First-principles data

With DFT-r2SCAN, we obtain for Ga substituting for Zn (Ga$_\text{Zn}$) in InZn$_4$Ag (F$\bar{4}$3m) (substitution level 1/16) (remark: doubtful) a substitution energy E$_{sub}$ of 0.26 eV.
With HISS, we obtain for Ge substituting for Mg (Ge$_\text{Mg}$) in layered hexagonal MoMgN$_2$ (substitution level 1/8) a calculated widest band gap in the vicinity of the Fermi level of 0.449 eV and a calculated HOMO-LUMO gap of 0.449 eV.
Calculations on the (100) surface of MgHg2Zn2Te5 (I-4m2) (8.9 Å film) with DFT-HSE06 yield an electron affinity (EA) of 3.80 eV.
Calculations on the (0001) surface of RhPd3As8 (R-3) (3.5 Å film) with DFT-HSE06 yield a density of electronic states g(E) within roughly 0.2 eV on either side of the Fermi level of 0.330 states/eV per atom.
Calculations on a (010) film of Zr$_3$Fe$_2$Si$_4$ (~8 Å thick, indexed on the ordered crystal's axes) with DFT-HSE06 yield a magnetic moment per atom of 0.50 μ_B/atom.
With DFT (LDA), we obtain for Pt substituting for Ru (site 1 of 2) in Ru3Rh2CoAl6 (C2/m) (1 in 6) (remark: doubtful: it includes the strain energy of another functional's geometry) a substitution energy E$_{sub}$ of -1.18 eV.
Calculations on Pb substituting for Sc (Pb$_\text{Sc}$) in wolframite-type scandium tantalate (substitution level 1/4) with DFT-r2SCAN yield a substitution energy E$_{sub}$ of 8.15 eV.
Calculations on B$_8$P$_2$As$_2$BiSb$_3$ (Pm) with PET-OMAD-S (machine-learned potential) yield a shear sound speed (polycrystalline) of 3.666 km/s and a Debye temperature from elastic constants of 485.9 K.
Calculations on a neutral Zn vacancy (V$_\text{Zn}$) in zinc hexafluorotitanate (ZnTiF$_6$) (P$\bar{3}$1c) (48-atom cell, chemical potentials of the pure elements) with DFT-HSE06 (remark: doubtful: it includes the strain energy of another functional's geometry) yield an energy of formation of 11.86 eV.
Calculations on Tl$_2$BeGeTe$_4$(0 0 1) surface (I$\bar{4}$2m) (film thickness 9.8 Å) with HSEsol yield a calculated E$_g$ of 0.66 eV.
Calculations on Nb$_2$Ta$_2$C$_3$(10$\bar{1}$1) surface (R$\bar{3}$m) (film thickness 10.7 Å) with PET-OMAD-S (machine-learned potential) (remark: doubtful: the cells may differ in a second way, such as a distortion that only some of them made, so their differences needn't come from the stated change) yield a surface formation energy of 3.09 J/m².
With DFT-PBEsol, we obtain for Ni substituting for Cr (Ni$_\text{Cr}$) in Al$_2$Rh$_4$MnCr (P4/mmm) (substitution level 1/4) a substitution energy E$_{sub}$ of -0.02 eV.
With DFT-HSE06, we obtain for Zr substituting for Ni in wolframite-type NiMoO4 (P2/c) (1 in 4) (remark: not the ground state; doubtful) a calculated widest band gap in the vicinity of the Fermi level of 1.647 eV, a total magnetization of the cell of 4 μB and a largest atomic spin magnetic moment of 1.700 μB. In the lab, undoped NiMoO4 (P2/c) shows a band gap of 1.7 eV (polycrystal, 295 K, optical reflectance edge).
With SevenNet-l3i5 (machine-learned potential), we obtain for Al$_6$Ga$_2$N$_6$AsP (Cm) a polycrystalline P-wave velocity of 7.000 km/s, a shear sound speed (polycrystalline) of 3.653 km/s and a Debye temperature from elastic constants of 516.2 K.
With DFT-r2SCAN, we obtain for Re substituting for Au (Re$_\text{Au}$) (next to 10 Au and 2 Sn) in ζ′-SnAu$_5$ (substitution level 1/20) a density of electronic states g(E) within roughly 0.4 eV on either side of the Fermi level of 0.380 states/eV per atom.
With PET-OMAD-S (machine-learned potential), we obtain for Ba2MgAu6Si (R-3m) an enthalpy of formation of -0.51 eV/atom.
With DFT-r2SCAN, we obtain for a neutral Sr vacancy in SrRu2BGe2 (P4/mmm) (24-atom cell) a maximum change in position of a host atom of 0.262 Å.
With HISS, we obtain for U2SbN2 (I4/mmm) a density of electronic states g(E) within roughly 0.2 eV on either side of the Fermi level of 0.452 states/eV per atom, a spin polarisation of the electronic states near the Fermi level of 62.79 % and a largest atomic spin magnetic moment of 1.422 μB.
With DFT-PBEsol, we obtain for a neutral Sn vacancy in CdSnGeO5 (C2/c) (32-atom cell, from the pure elements) an energy of formation of 11.56 eV.
With r2SCAN+rVV10, we obtain for a sheet of germanium diiodide (GeI$_2$) (P6$_3$mc) (4-layer slab) an electron effective mass of 0.23 mₑ.
Calculations on ZnCu$_2$Au (I4/mmm) with r2SCAN+SOC yield a density of electronic states g(E) within roughly 0.2 eV on either side of the Fermi level of 0.277 states/eV per atom and a Fermi-surface average of v$_F$ of 11.70 10⁵ m/s.
Calculations on the (001) surface of HfNi2Te3 (C2/m) (14.2 Å film) with DFT-PBEsol yield a surface formation energy of 0.51 J/m².
Calculations on Mo$_2$WNbC$_2$ (P2$_1$) with DFT-r2SCAN yield a smallest interatomic separation of 2.078 Å.
With DFT-r2SCAN, we obtain for AlIn$_3$N$_2$As$_2$ (Cm) a density of electronic states g(E) within roughly 0.2 eV on either side of the Fermi level of 0.120 states/eV per atom.
Calculations on Mn substituting for Rh (Mn$_\text{Rh}$) in PtRh$_2$Ir (P4/mmm) (substitution level 1/16) with DFT-HSE06 (remark: doubtful) yield a total magnetization of the cell of 0.005 μB.
Calculations on Ta substituting for Sc (Ta$_\text{Sc}$) in ZnScMg$_2$ (I4/mmm) (substitution level 1/10) with mBEEF yield a density of electronic states g(E) within roughly 0.4 eV on either side of the Fermi level of 0.451 states/eV per atom.
With MACE-MPA-0 (machine-learned potential), we obtain for Nb substituting for Zr (Nb$_\text{Zr}$) in GaZnTiZr (I$\bar{4}$m2) (substitution level 1/8) a substitution energy E$_{sub}$ of 0.31 eV.
With r2SCAN-L, we obtain for NaTePO5 (P-1) an electron effective mass of 1.33 mₑ.
Calculations on Cr substituting for Ge (Cr$_\text{Ge}$) in Ge$_2$As$_2$Te$_5$ (P$\bar{3}$m1) (substitution level 1/8) with Hartree-Fock (remark: doubtful) yield a calculated widest band gap in the vicinity of the Fermi level of 3.878 eV and a calculated HOMO-LUMO gap of 3.878 eV.
With DFT-PBEsol, we obtain for Au3In4Bi3 (P3m1) a lowest zone-center optical phonon frequency (negative if imaginary) of 21.99 cm^-1.
With PBEsol+DMFT, we obtain for Ti$_2$Hf$_4$Si$_3$Ge (Amm2) a calculated E$_g$ of 0.00 eV.
With DFT-r2SCAN, we obtain for Ga substituting for Hg in Cd2Hg2SeTe3 (P-4m2) (1 in 8) a lattice constant a of 4.581 Å, a length of lattice vector c of 12.83 Å, an average distance from the impurity site to the 4 nearest atoms of 2.707 Å and a ΔV$_{atom}$/V$_{atom}$ of -0.097 %.